Simulation summary

Within DFT (r2SCAN), Sc2Si (space group Pnma, #62) is found to have a volume of 20.4 Å³/atom. Within r2SCAN+rVV10, Ag32IrSe32Sn7 (space group Cm, #8) is found to have a volume of 24.0 Å³/atom. Within DFT-PBEsol, Ba7HoCu16O16 (space group I-42m) is found to have a volume of 15.6 Å³/atom. CsS2Tb (space group P63/mmc, #194) was studied in DFT (r2SCAN), where its volume equals 29.3 Å³/atom. MoO4Zr (space group P2/c, #13) was studied in r2SCAN+rVV10, where its volume equals 11.9 Å³/atom. Ca3InO (space group Pm-3m) was studied in DFT (r2SCAN), where its volume equals 23.0 Å³/atom. nickelic oxide (space group R-3c, #167) was studied in r2SCAN+U, where its volume equals 9.1 Å³/atom. zinc-blende GaAs (space group F-43m) was studied in r2SCANh, where its volume equals 22.6 Å³/atom. Experimentally, GaAs (F-43m) has a volume of 22.59 Å³/atom (diffraction).